Compound, Symmetry, Case, Method, Remark, Result, lab value
KPS₃, "Immm, #71", -, r²SCAN, -, average high-frequency dielectric constant 3.774; isotropically averaged refractive index n(λ → ∞) 1.943, -
ordered In₀.₅Al₀.₅Bi, "Pmmn, #59", -, HISS, without LO-TO splitting, maximum zone-center phonon frequency (no LO-TO splitting) 203 1/cm, -
Mn2PdGe, P4/mmm, -, r²SCAN, -, D(E) averaged from about 0.2 eV below to about 0.2 eV above EF 0.485 states/eV per atom; Fermi-surface average of vF 5.739 10⁵ m/s; spin polarization P close to the Fermi level -9.41 %; maximum atom-resolved spin moment 4.071 Bohr magnetons, -
AgHg₂GaTe₄, "I4̄2m, #121", -2.4% isotropic strain within the (001) plane, r²SCAN, -, elastic strain energy 5.236 meV per atom; mean in-plane stress σ∥ (positive = tensile) -1.089 GPa, -
CsK₂PO₄, "I4̄2m, #121", external pressure of 5 GPa, r²SCAN, without LO-TO splitting, maximum zone-center phonon frequency (no LO-TO splitting) 1020 1/cm, -
LaN, F-43m, -, HSE06, -, volume per atom 21.9 A^3/atom, LaN (Fm-3m): volume 18.62 Å³/atom (diffraction)
HfScB4, P6/mmm, 1 + 1 superlattice, r²SCAN, -, bulk resistivity at room temperature 7.4 uOhm cm, -
Pt₂NiGa, "P4/mmm, #123", -, SCAN+rVV10, -, total magnetic moment per atom 0.23 μ_B/atom, -
molybdenum monocarbide, "Cmcm, #63", external pressure of 12 GPa, r²SCAN, -, D(E) averaged from about 0.2 eV below to about 0.2 eV above EF 0.449 states/eV per atom; Fermi-surface average of vF 6.288 10⁵ m/s, -
Nb₈Ir, "I4/mmm, #139", -, r²SCAN, -, wavenumber of the lowest-lying optical phonon at the Brillouin zone centre (negative if imaginary) 99.32 1/cm, -
Zr₃Sb, "Pm3̄m, #221", -, r²SCAN, -, crystallographic density Dx 7.435 g cm⁻³; ⟨dNN⟩ 3.149 angstrom; cell length a 4.453 angstrom; ⟨d⟩ from the Zr site to its 12 NNs 3.149 angstrom, -
LuTiAl₆, "P6̄m2, #187", -, PBEsol, -, c33 156.1 GPa; c44 67.65 GPa; ν (Hill average) 0.244; vL (polycrystal) 6.027 km s⁻¹; aggregate shear-wave velocity VS 3.507 km s⁻¹; Debye temperature ΘD from the average sound velocity 453.1 K, -
YFe₂Ga₂C, "P4/mmm, #123", -, HSE06, -, wavenumber of the lowest-lying optical phonon at the Brillouin zone centre (negative if imaginary) 130.9 1/cm, -
AgAuS, "P2₁/m, #11", -1% isotropic strain within the (100) plane, r2SCANh, -, calculated smallest direct gap 0.939 eV, -
MgHfF₆, "Fm3̄m, #225", -, HSE06+BSE, -, first bright exciton energy EX 7.176 eV; BSE refractive index at 589 nm 1.451, -
KAlO2, I-42d, -, AFQMC, -, E_coh per atom 5.343 eV/atom, -